ScAgCd2 (space group Fm-3m), +1.6% biaxial strain in the (111) plane, other dimensions held by SevenNet-l3i5 (machine-learned potential) → elastic strain energy 4.749 meV/atom, average in-plane stress (tensile positive) 2.231 GPa
HfZrSnSe6 (space group P312, #149), -1.5% (0001) biaxial strain by B1WC → theoretical min. direct gap 1.001 eV
Rb3I2Cl (space group Cmcm) by GGA-PBEsol → electron band mass 0.35 m0
TaPt2 (space group Cmcm, #63), +0.75% uniaxial deformation along [100] by r²SCAN → mean atomic volume 16.2 Å^3/atom [lab value: unstrained TaPt2 (Cmcm): volume 15.90 Å³/atom (diffraction)]
Lu2AlSn3O6 (space group C2/m, #12), cell parameters taken from Lu2ScSn3O6 by MS-PBEl → DOS within ~0.4 eV of EF 0.130 states/eV per atom
Ag2SeI4 (space group I4/m, #87), cell parameters taken from Ag2TeI4 by r²SCAN+D3(BJ)-ATM → low-frequency dielectric constant 13.1
Y2MoAl3 (space group R-3m) by GGA-PBEsol → room-temperature resistivity 60.0 micro-ohm cm
tetragonal YNbO4 (space group I41/a, #88), (001) biaxial strain, ε∥ = +2.4%, ε⊥ = 0 by AM05 → theoretical min. direct gap 3.829 eV [lab value: unstrained YNbO4 (C2/c): band gap 4.1 eV (powder, absorption edge and luminescence excitation)]
Ir2Cd3 (space group P-3m1) by HSE → lowest q = 0 optical phonon frequency ν_opt (minus sign if imaginary) 80.44 1/cm
InTaF6 (space group Fm-3m, #225) by GGA-PBEsol (remark: without LO-TO splitting) → top zone-centre optical mode 678 1/cm
half-Heusler MgPtSn by GGA-PBEsol → room-temperature resistivity 7.0 micro-ohm cm
HgZn3STe3 (space group Amm2, #38) by MACE-MPA-0 (machine-learned potential) → ΔEf -0.44 eV/atom